{"formula": "GaAl4P4As", "sg": "R3m", "xc": "r2SCAN", "atomic volume [Å3/atom]": 20.9}
{"formula": "AgIn6Sn", "sg": "No. 123", "xc": "PET-MAD-S 1.6 (machine-learned potential)", "remark": "doubtful: it relaxed to a cell whose proportions differ from the given one's by over 8%", "atomic volume [Å3/atom]": 24.6}
{"formula": "K6OSe2", "sg": "No. 164", "xc": "r2SCAN", "atomic volume [Å3/atom]": 28.6}
{"formula": "Au2InBi", "sg": "No. 123", "case": "[100] axis strained uniaxially by -1.5%", "xc": "HSE06", "remark": "doubtful: the k-mesh, or the interpolation on it, may be too coarse", "atomic volume [Å3/atom]": 24.7}
{"formula": "TaMnNiRh", "sg": "No. 119", "case": "[001] axis strained uniaxially by +0.75%", "xc": "PBEsol", "atomic volume [Å3/atom]": 13.2}
{"formula": "TaNb3Ni2Si4", "sg": "No. 8", "xc": "PBEsol", "atomic volume [Å3/atom]": 13.9}
{"formula": "Y2O2Te", "sg": "No. 139", "case": "under biaxial strain of +2% in the (110) plane", "xc": "vdW-DF-cx", "atomic volume [Å3/atom]": 19.3}
{"formula": "LaSm5IrSe2", "sg": "Amm2", "xc": "PBEsol", "atomic volume [Å3/atom]": 25.8}
{"formula": "B1 NpS", "xc": "LDA", "atomic volume [Å3/atom]": 19.2}
{"formula": "BaSnO3", "sg": "No. 148", "case": "external pressure of 5 GPa", "experiment": "BaSnO3 (Pm-3m) at ambient pressure: volume = 13.87 Å³/atom (diffraction)", "xc": "r2SCAN", "atomic volume [Å3/atom]": 15.5}
{"formula": "Zn2STe", "sg": "I-42d", "xc": "r2SCAN50", "atomic volume [Å3/atom]": 23.6}
{"formula": "Hf2ZrSiO8", "sg": "P-42m", "xc": "GAM", "atomic volume [Å3/atom]": 10.7}
{"formula": "Fe5Co6In", "sg": "No. 71", "case": "under biaxial strain of +0.8% in the (001) plane", "xc": "PBEsol", "atomic volume [Å3/atom]": 11.7}
{"formula": "WNi4Al3", "sg": "No. 139", "case": "[001] axis strained uniaxially by -2%", "xc": "PBEsol", "atomic volume [Å3/atom]": 12.2}
{"formula": "K4WO5", "sg": "No. 79", "xc": "PBEsol", "atomic volume [Å3/atom]": 17.5}
{"formula": "Mo2Al3", "sg": "No. 139", "xc": "PBEsol", "atomic volume [Å3/atom]": 15.1}
{"formula": "Hf2MnFe3", "sg": "No. 166", "xc": "r2SCAN", "atomic volume [Å3/atom]": 14.6}
{"formula": "HfTa3Nb3C7", "sg": "No. 160", "case": "external pressure of 7.5 GPa", "xc": "SevenNet-0 (machine-learned potential)", "atomic volume [Å3/atom]": 11.2}
{"formula": "Ca2BiSbO6", "sg": "R-3", "xc": "LDA", "atomic volume [Å3/atom]": 13.6}
{"formula": "Rh7Ag", "sg": "No. 225", "xc": "r2SCAN+D3(BJ)-ATM+SOC", "atomic volume [Å3/atom]": 14.0}
{"formula": "ordered Ga0.5Al0.5P", "sg": "No. 156", "case": "under biaxial strain of +1% in the (0001) plane", "xc": "PBEsol", "atomic volume [Å3/atom]": 20.6}
{"formula": "Sc4PbAsTe2", "sg": "No. 10", "xc": "r2SCAN", "atomic volume [Å3/atom]": 24.6}
{"formula": "La2SbSe", "sg": "Imma", "xc": "r2SCAN", "atomic volume [Å3/atom]": 31.9}
{"formula": "Co3Cu5", "sg": "No. 99", "xc": "SevenNet-l3i5 (machine-learned potential)", "atomic volume [Å3/atom]": 11.5}